Computed values

Q: What does r²SCAN give for monoclinic Rb2WO4 in C2/m?
A: The density is 4.86 g/cm³, the energy above competing phases is -122 meV/atom and the cohesive energy is 5.34 eV/atom.

When Ce2Ni21B6 (Fm-3m) is measured, the volume is 10.50 Å³/atom (diffraction).
Q: What does r²SCAN give for cubic Ce2Ni21B6 in Fm-3m?
A: The volume is 10.3 Å³/atom.